First-principles data

* rhombohedral CoTiSi4 in R-3m: r²SCAN lattice constant a 3.624 Å, lattice constant c 22.86 Å
* orthorhombic InCaSrN in Cmcm, Mg on the Ca site, 1 in 8: r²SCAN lattice constant a 3.641 Å, lattice constant b 21.74 Å, lattice constant c 4.877 Å, mean distance from the doped site to its 4 nearest neighbours 2.275 Å, change in volume per atom -1.042 %
* orthorhombic Al3InSc2N6 in Pmm2, O on the N site (next to 4 Al and 2 In), 1 in 24: r²SCAN lattice constant a 3.012 Å, lattice constant b 4.374 Å, lattice constant c 9.184 Å, mean distance from the doped site to its 6 nearest neighbours 2.218 Å, change in volume per atom -0.062 %
* Ga5Al2N7 in Imm2, As substituting for N (site 4 of 4), 7.14% As: r²SCAN lattice constant a 3.211 Å, lattice constant b 22.59 Å, lattice constant c 4.522 Å, mean distance from the doped site to its 4 nearest neighbours 2.267 Å, change in volume per atom 5.572 %
* delafossite InCuO2 in R-3m, Er on the In site, 1 in 7: GGA-PBEsol lattice constant a 3.338 Å, lattice constant c 17.20 Å, mean distance from the doped site to its 6 nearest neighbours 2.258 Å, change in volume per atom 1.478 %
* cubic CaSr3O4 in Pm-3m: HSE lattice constant a 5.087 Å, density 4.629 g/cm³, mean distance to the nearest neighbour 2.543 Å, mean distance from Sr to its 6 nearest neighbours 2.543 Å
* Hf2ZrSnSe8 in P3m1, As substituting for Se (site 3 of 8), 1 in 24: r²SCAN+D3(BJ) lattice constant a 3.780 Å, lattice constant c 24.49 Å, mean distance from the doped site to its 3 nearest neighbours 2.647 Å, change in volume per atom -1.301 %
* trigonal Nb2ZrHf2S10 in P3m1: r²SCAN+D3(BJ) lattice constant a 3.539 Å, lattice constant c 29.32 Å
* monoclinic Sn3TiS6Se2 in C2, Te on the Se site, 1 in 4: r²SCAN lattice constant a 12.71 Å, lattice constant b 7.414 Å, lattice constant c 7.470 Å, mean distance from the doped site to its 3 nearest neighbours 2.876 Å, change in volume per atom 1.795 %
* triclinic IrGeSe in P-1, Te on the Se site, 1 in 12: r²SCAN lattice constant a 6.172 Å, lattice constant b 6.184 Å, lattice constant c 6.282 Å, mean distance from the doped site to its 4 nearest neighbours 2.623 Å, change in volume per atom 1.053 %
* CaIn2Zn4 in I4/mmm: r²SCAN lattice constant a 7.042 Å, lattice constant c 5.746 Å, density 6.192 g/cm³, mean distance to the nearest neighbour 2.748 Å, mean distance from In to its 10 nearest neighbours 2.934 Å
* hexagonal ZrO, Pt on the Zr site (3-fold site), 11.1% Pt: r²SCAN lattice constant a 5.345 Å, lattice constant c 3.148 Å, mean distance from the doped site to its 3 nearest neighbours 2.695 Å, change in volume per atom 0.864 %
* tetragonal Pd7MgAs2Te2 in I4/mmm, Cl on the Te site, 1 in 4: r²SCAN lattice constant a 3.932 Å, lattice constant c 29.25 Å, mean distance from the doped site to its 5 nearest neighbours 2.766 Å, change in volume per atom -0.907 %
* monoclinic Sn2AgScSe4 in P2/m: r²SCAN lattice constant a 7.090 Å, lattice constant b 4.075 Å, lattice constant c 7.188 Å
* monoclinic BiAlO3 in C2/m: HSE lattice constant a 9.673 Å, lattice constant b 3.890 Å, lattice constant c 6.554 Å, density 7.738 g/cm³, mean distance to the nearest neighbour 1.927 Å, β of the conventional cell 98.73 °; vs observed: BiAlO3 (perovskite, R3c): density = 8.201 g/cm³ (from unit-cell volume)
* tetragonal GaZn2Rh4Ti in P4/mmm: r²SCAN lattice constant a 4.241 Å, lattice constant c 6.054 Å, density 10.07 g/cm³, mean distance to the nearest neighbour 2.599 Å, mean distance from Zn to its 8 nearest neighbours 2.605 Å
* YV2Pd9 in P4/mmm, Ag substituting for Pd (site 2 of 4), 1 in 18: r²SCAN lattice constant a 3.951 Å, lattice constant c 11.94 Å, mean distance from the doped site to its 12 nearest neighbours 2.801 Å, change in volume per atom 0.822 %
* tetragonal Ga4InAg3Sr2 in P-4m2: r²SCAN lattice constant a 4.400 Å, lattice constant c 11.53 Å
* PtN2 in Pa-3, Mn substituting for Pt, 1 in 16: r²SCAN lattice constant a 4.814 Å, mean distance from the doped site to its 6 nearest neighbours 2.057 Å, change in volume per atom -0.376 %
* tetragonal NaBTiO4 in I-4, Sr on the Na site, 1 in 5: HSE lattice constant a 4.964 Å, lattice constant c 7.342 Å, mean distance from the doped site to its 4 nearest neighbours 2.517 Å, change in volume per atom 2.011 %
* AlBNP in Pmc21, O substituting for N, 1 in 8: r²SCAN lattice constant a 3.201 Å, lattice constant b 5.705 Å, lattice constant c 5.130 Å, mean distance from the doped site to its 2 nearest neighbours 1.677 Å, change in volume per atom 1.207 %
* C11b PdTi2, Sb on the Pd site, 1 in 9: r²SCAN lattice constant a 3.141 Å, lattice constant c 9.870 Å, mean distance from the doped site to its 8 nearest neighbours 2.792 Å, change in volume per atom 1.901 %
* KMgSbCl6 in P312: HSE lattice constant a 6.748 Å, lattice constant c 6.945 Å
* cubic FeCo in Pm-3m: GGA-PBEsol lattice constant a 2.798 Å, density 8.705 g/cm³, mean distance to the nearest neighbour 2.423 Å, shortest distance between two atoms 2.423 Å; vs observed: a = 2.857 Å (CsCl type), density = 8.2 g/cm³ (wairauite)
* tetragonal Ru2Ca2O7 in I41/amd, Se on the O site (next to 4 Ca), 1 in 28: r²SCAN lattice constant a 7.258 Å, lattice constant c 10.37 Å, mean distance from the doped site to its 4 nearest neighbours 2.582 Å, change in volume per atom 4.069 %
* hexagonal In3Rh2La3 in P-62m: r²SCAN lattice constant a 7.706 Å, lattice constant c 3.992 Å, density 7.820 g/cm³, mean distance to the nearest neighbour 3.032 Å, shortest distance between two atoms 3.018 Å
* monoclinic H6NC2OCl in P21/m: HSE06+D3 lattice constant a 5.803 Å, lattice constant b 6.228 Å, lattice constant c 6.222 Å
* orthorhombic RuMg2H4 in Cmcm: r²SCAN lattice constant a 6.974 Å, lattice constant b 8.359 Å, lattice constant c 4.790 Å; vs observed: a = 6.971, b = 8.37, c = 4.8 Å (diffraction, on the paper's own axes)
* hexagonal Rh6MgSi4 in P-6m2, As on the Si site (9-fold site), 1 in 12: r²SCAN lattice constant a 7.016 Å, lattice constant c 3.644 Å, mean distance from the doped site to its 9 nearest neighbours 2.510 Å, change in volume per atom 0.703 %
* monoclinic Tl3ClBr2 in C2/m, I on the Cl site, 1 in 5: r²SCAN lattice constant a 8.141 Å, lattice constant b 14.11 Å, lattice constant c 4.685 Å, mean distance from the doped site to its 6 nearest neighbours 3.474 Å, change in volume per atom 1.600 %
* cubic ReO3, H on the O site, 1 in 24: r²SCAN lattice constant a 3.745 Å, mean distance from the doped site to its 2 nearest neighbours 1.905 Å, change in volume per atom -0.147 %
* lithium niobate-type TiMgO3, Ge on the Mg site, 1 in 8: HSE lattice constant a 5.110 Å, lattice constant c 13.67 Å, mean distance from the doped site to its 6 nearest neighbours 2.221 Å, change in volume per atom 1.786 %